Simulation summary

* cubic CaF2: PET-OMat-S (machine-learned potential) mean atomic volume 14.0 Å3/atom [lab value: volume 13.50 Å³/atom (100 K, diffraction)]
* HfTiW2Mo2 intermetallic (Imm2): WC mean atomic volume 17.4 Å3/atom
* TiNb3Ru4 intermetallic (Cmmm), +2% axial strain in the [100] direction: DFT-PBE mean atomic volume 15.7 Å3/atom
* SnSiGe2 (Cm), -1% biaxial strain in the (100) plane: PET-OMAD-S (machine-learned potential) mean atomic volume 24.3 Å3/atom